Q: What does HSE06 give for CsSnFBr2 in #11 (under an applied pressure of 3 GPa)?
A: The longest center-to-vertex distance in the Br coordination polyhedron is 2.946 Å and the volume strain ε_V is -14.83 %.

Task: estimate the r²SCAN result for Y4NS3 in #65.
Answer: mean atomic volume 19.6 A^3/atom

Task: estimate the LDA result for ordered ZnS0.8Te0.2 in #160 (remark: doubtful: it includes the strain energy of another functional's geometry).
Answer: E_form -0.73 eV/atom

Task: estimate the HSE12s result for RbFeSe2 in #15 ((010) in-plane biaxial strain of +0.8%).
Answer: maximum local spin moment 3.887 μ_B
In experiments on unstrained RbFeSe2 (C2/c), the ordered moment is 2.66 μB (for Fe, by neutron diffraction).

Q: What does r²SCAN+D3(BJ) give for CdSnP2 chalcopyrite?
A: The mean atomic volume is 25.1 A^3/atom.

Task: estimate the PBEsol result for ZnY3N in Pmmm.
Answer: mean atomic volume 20.9 A^3/atom

Task: estimate the PBEsol result for PbGe5 in #186.
Answer: lowest optical phonon frequency at Γ (imaginary shown as negative) 21.33 1/cm

Q: What does PBEsol give for LaLu3O6 in Pmn21 (-1% biaxial strain in the (100) plane)?
A: The computed band gap is 2.32 eV.